| Crystal | Symmetry | System | Method | Result | measured |
|---|---|---|---|---|---|
| Bi3 In5 | I4/mcm | - | PBE | density of states within about 0.4 eV of the Fermi energy 0.531 states/eV per atom | - |
| Ge1 Mg1 Sc1 | P63/mmc | - | PET-OMAD-S (machine-learned potential) | B_0 72 GPa | - |
| Co1 Mg1 O6 Ti2 | R3 | - | PET-OMat-S (machine-learned potential) | modulus of rigidity (Hill average) 72.81 GPa; Hill Young's modulus E_H 190.3 GPa; single-crystal elastic constant C11 300.7 GPa; single-crystal elastic constant C12 142.3 GPa; single-crystal elastic constant C13 94.48 GPa; single-crystal elastic constant C33 235.1 GPa | - |
| B2 ScRu | Pm-3m | -1.5% biaxial strain in the (001) plane | CHGNet 0.3.0 (machine-learned potential) | V/N 16 Å³ per atom | unstrained ScRu (Pm-3m): volume 16.43 Å³/atom (diffraction) |